Calculations on SnTe in No. 194 with r2SCAN+rVV10 yield a mean atomic volume of 32 Å³ per atom. Experiment gives SnTe (Fm-3m) a volume of 31.45 Å³/atom (diffraction).
With r2SCAN+U, we obtain for BiCoRh2O5 in Cmcm a mean atomic volume of 12 Å³ per atom.
Calculations on CaFeO3 in Pnma with r²SCAN yield a mean atomic volume of 11 Å³ per atom.
Calculations on LiTaW₃Si₈N₁₆ in No. 160 with r²SCAN yield a mean atomic volume of 11 Å³ per atom.